First-principles data

SrAg5 (F-43m); PET-OMAD-S (machine-learned potential); average volume per atom 20.0 Å³/atom; vs experiment: SrAg5 (P6/mmm): volume = 21.47 Å³/atom (diffraction)
Cs2SrCl4 (I4/mmm); PET-OMat-S (machine-learned potential); average volume per atom 40.8 Å³/atom
monoclinic indium aluminum selenide (InAlSe3) (Cc, monoclinic); HSEsol; average volume per atom 26.6 Å³/atom
tetragonal Cu-Ni-Co compound Cu2NiCo (P4/mmm, tetragonal); r2SCAN; average volume per atom 11.2 Å³/atom
orthorhombic ordered Y2Se1.5S1.5 (Pmc2_1, orthorhombic); PBEsol; average volume per atom 22.3 Å³/atom
orthorhombic tantalum niobium boride (Ta2NbB4) (Immm, orthorhombic); SevenNet-l3i5 (machine-learned potential); average volume per atom 10.5 Å³/atom
tetragonal Ca-Mg-Pt compound CaMg2Pt3 (P4/mmm, tetragonal); r2SCAN; average volume per atom 16.9 Å³/atom
hexagonal Sr-Pd-Ag compound SrPdAg4 (P-6m2, hexagonal); SG4; average volume per atom 20.2 Å³/atom
Al2O3 (R3m), +1.2% biaxial strain in the (10-10) plane; PET-MAD-S 1.6+D3(BJ) (machine-learned potential); average volume per atom 9.1 Å³/atom; vs experiment: unstrained Al2O3 (R-3c): volume = 8.50 Å³/atom (diffraction)
orthorhombic ordered AgBr0.25Cl0.75 (Amm2, orthorhombic); PBEsol; average volume per atom 27.5 Å³/atom
CoAl2 (Fm-3m); HSE06; average volume per atom 14.6 Å³/atom
tetragonal aluminum nitride (AlN) (P4_2/mnm, tetragonal); PET-MAD-S 1.6 (machine-learned potential); average volume per atom 10.8 Å³/atom; vs experiment: AlN (P63mc): volume = 10.43 Å³/atom (diffraction)
tetragonal scandium sodium telluride (ScNaTe2) (P-42_1m, tetragonal); HSE06; average volume per atom 28.9 Å³/atom
SrPd2Al (Pmmn); r2SCAN; average volume per atom 22.1 Å³/atom
trigonal MgZn3S3Se (P3m1, trigonal); PET-OMAD-S (machine-learned potential); average volume per atom 20.8 Å³/atom
cubic ordered Mg0.75Hg0.25Se (Pm-3m, cubic); PBEsol; average volume per atom 21.1 Å³/atom
zinc-blende BeSe (F-43m), -2.4% biaxial strain in the (111) plane; r2SCAN; average volume per atom 16.6 Å³/atom
wolframite-type MgMoO4 (P2/c, monoclinic), -3.6% biaxial strain parallel to (001); PET-OMat-S (machine-learned potential); average volume per atom 10.7 Å³/atom; vs experiment: unstrained MgMoO4 (C2/m): volume = 13.23 Å³/atom (293 K, diffraction)
tetragonal indium gallium phosphide (InGa2P3) (I-4m2, tetragonal), at a pressure of 2 GPa; GFN1-xTB (tight binding); average volume per atom 22.8 Å³/atom
Cs2KAl3Bi3H3 (R3); r2SCAN+D3(BJ); average volume per atom 28.5 Å³/atom
rhombohedral ordered Mg0.6Zn0.4Se (R-3m, rhombohedral); LDA; average volume per atom 19.3 Å³/atom
tetragonal ordered In0.5Al0.5P (P-4m2, tetragonal), +1.5% biaxial strain parallel to (110); PBEsol; average volume per atom 23.1 Å³/atom
hexagonal yttrium zinc carbide (Y2ZnC) (P6_3/mmc, hexagonal); HSE06 (remark: doubtful: it relaxed to a cell whose proportions differ from the given one's by over 8%); average volume per atom 21.8 Å³/atom
monoclinic calcium magnesium telluride (CaMg2Te3) (C2/m, monoclinic); r2SCAN; average volume per atom 28.3 Å³/atom
trigonal platinum lead bismuth oxide (PtPbBiO6) (P312, trigonal), +1.2% biaxial strain parallel to (0001); r2SCAN; average volume per atom 14.0 Å³/atom
rhombohedral YAsO3 (R3m, rhombohedral); MACE-MPA-0 (machine-learned potential); average volume per atom 18.0 Å³/atom
orthorhombic Ba2Au4ZnGaIn2 (C222, orthorhombic); SOGGA; average volume per atom 23.5 Å³/atom
NiPdZn2As2 (P-4m2); HSE06; average volume per atom 16.1 Å³/atom
tetragonal ordered Ta2.5Nb0.5C2 (P4/m, tetragonal); CHGNet 0.3.0 (machine-learned potential); average volume per atom 12.4 Å³/atom
monoclinic Be2Si2Bi3Sb (C2, monoclinic); TM; average volume per atom 25.9 Å³/atom
tetragonal Hf-Cu-Ru-Rh compound Hf8CuRuRh2 (I4/mmm, tetragonal); r2SCAN+SOC; average volume per atom 18.5 Å³/atom
orthorhombic Si2Ge3C (Imm2, orthorhombic); r2SCAN; average volume per atom 17.9 Å³/atom